Calculations on trigonal silicon phosphide (SiP) (space group P-3m1, No. 164) with TASK yield a calculated Eg,dir^TASK − Eg,fund^TASK of 1.55 eV.
With r2SCAN, we obtain for the (131) orthorhombic AlIrTa surface (space group Cmcm, No. 63) a surface energy σ of 2.4 J/m².
Calculations on cubic Cu3Mn (space group Pm-3m, No. 221) with r2SCAN yield a site magnetic moment (max.) of 3.94 Bohr magnetons, a magnetisation μ0M of 0.00 T, a magnitude of the spin polarization at the Fermi level of 0.00 % and an E(lowest non-FM order) − E(FM) of -58 meV per magnetic atom.
With r2SCAN, we obtain for C14 Mn2Ti a volume per atom of 14 Å3/atom. Experiment gives Mn2Ti (P63/mmc) a volume of 13.38 Å³/atom (diffraction).